PtMn$_{3}$As (P$\bar{4}$m2) by DFT-PBEsol -> formation enthalpy 0.31 eV atom⁻¹
Sr$_{6}$As$_{3}$P (Cm) by DFT-PBEsol -> formation enthalpy -1.09 eV atom⁻¹
V$_{2}$TaN$_{3}$ (R32) by optB88-vdW -> formation enthalpy -1.35 eV atom⁻¹
ZnNa$_{2}$GeSeS$_{3}$ (Cm) by DFT (LDA) (remark: doubtful: it includes the strain energy of another functional's geometry) -> formation enthalpy -0.81 eV atom⁻¹
In3P2Bi (I-4m2) by r2SCAN+D3(BJ) (remark: doubtful: it includes the strain energy of another functional's geometry) -> formation enthalpy -0.18 eV atom⁻¹
Ca3Pd2Au (P4/mmm) by DFT-PBEsol -> formation enthalpy -0.67 eV atom⁻¹
SnZnAg$_{2}$Ba (Imm2) by DFT-PBEsol -> formation enthalpy -0.31 eV atom⁻¹
Sc$_{2}$NO (R$\bar{3}$m) by MACE-MPA-0 (machine-learned potential) -> formation enthalpy -2.64 eV atom⁻¹
CdAl2SeTe3 (P1) by DFT (LDA) -> formation enthalpy -0.49 eV atom⁻¹
SnCdPb$_{2}$S$_{4}$ (Pmm2) by DFT-r2SCAN -> formation enthalpy -0.61 eV atom⁻¹
BeCuSn2As4 (I-42m) by DFT (LDA) (remark: doubtful: it includes the strain energy of another functional's geometry) -> formation enthalpy -0.03 eV atom⁻¹
Li$_{4}$LuLa$_{3}$O$_{4}$ (I4mm) by DFT-PBEsol -> formation enthalpy -1.89 eV atom⁻¹
Be$_{4}$NaAs$_{3}$ (R$\bar{3}$m) by DFT-PBEsol -> formation enthalpy -0.19 eV atom⁻¹
Ti$_{4}$CN$_{3}$ (P$\bar{3}$m1) by DFT (LDA) (remark: doubtful: it includes the strain energy of another functional's geometry) -> formation enthalpy -1.68 eV atom⁻¹
Sn$_{4}$Ni (Fmmm) by PET-OMat-S (machine-learned potential) -> formation enthalpy -0.08 eV atom⁻¹
Ag$_{2}$SrSe$_{2}$ (P$\bar{3}$m1) by DFT-r2SCAN -> formation enthalpy -1.03 eV atom⁻¹
CaMgZn2Al2 (P-3m1) by WC -> formation enthalpy -0.19 eV atom⁻¹
Mg5ZnS2Te4 (Cm) by DFT-HSE06 -> formation enthalpy -1.09 eV atom⁻¹
AlTi$_{2}$InSb$_{4}$ (R3m) by SevenNet-0 (machine-learned potential) -> formation enthalpy -0.09 eV atom⁻¹
Ga$_{2}$Pt$_{3}$Mn (P$\bar{3}$m1) by DFT (LDA) (remark: not the ground state) -> formation enthalpy -0.44 eV atom⁻¹
PbSn$_{4}$Si$_{3}$ (R3m) by optB88-vdW -> formation enthalpy 0.25 eV atom⁻¹
Ga$_{2}$La (P6/mmm) by DFT-HSE06 (remark: doubtful: it includes the strain energy of another functional's geometry) -> formation enthalpy -0.82 eV atom⁻¹ [measured: formation enthalpy -207 kJ/mol, or -0.7151 eV/atom (298.15 K, liquid gallium solution calorimetry)]
Be$_{2}$RaAsP (Cmcm) by r2SCAN+SOC (remark: doubtful: it includes the strain energy of another functional's geometry) -> formation enthalpy -0.75 eV atom⁻¹
Hf$_{3}$C$_{2}$N (P$\bar{3}$m1) by r2SCAN-L -> formation enthalpy -1.44 eV atom⁻¹
Nb$_{2}$N (niobium subnitride) (Pnnm) by SevenNet-0 (machine-learned potential) -> formation enthalpy -0.86 eV atom⁻¹ [measured: Nb2N (phase not stated): formation enthalpy -0.866 eV/atom (298 K)]
Zr2Sn2PtS10 (P-3m1) by rev-vdW-DF2 (remark: doubtful: it includes the strain energy of another functional's geometry) -> formation enthalpy -0.99 eV atom⁻¹
AlHf$_{2}$Si$_{2}$ (Immm) by DFT (LDA) -> formation enthalpy -0.72 eV atom⁻¹
HfGe$_{3}$O$_{8}$ (P2/m) by DFT-r2SCAN -> formation enthalpy -2.25 eV atom⁻¹
MgGaAlSe2Te2 (C2) by DFT-PBEsol -> formation enthalpy -0.66 eV atom⁻¹
Ga4PSb3 (Amm2) by AM05 (remark: doubtful: it includes the strain energy of another functional's geometry) -> formation enthalpy -0.15 eV atom⁻¹
Zr3TiIn2C2 (P3m1) by DFT-PBEsol -> formation enthalpy -0.76 eV atom⁻¹
Pd$_{2}$Si (dipalladium silicide) (Fm$\bar{3}$m) by MACE-MPA-0 (machine-learned potential) -> formation enthalpy -0.63 eV atom⁻¹ [measured: Pd2Si (P-62m): formation enthalpy -240.2 kJ/mol, or -0.8297 eV/atom]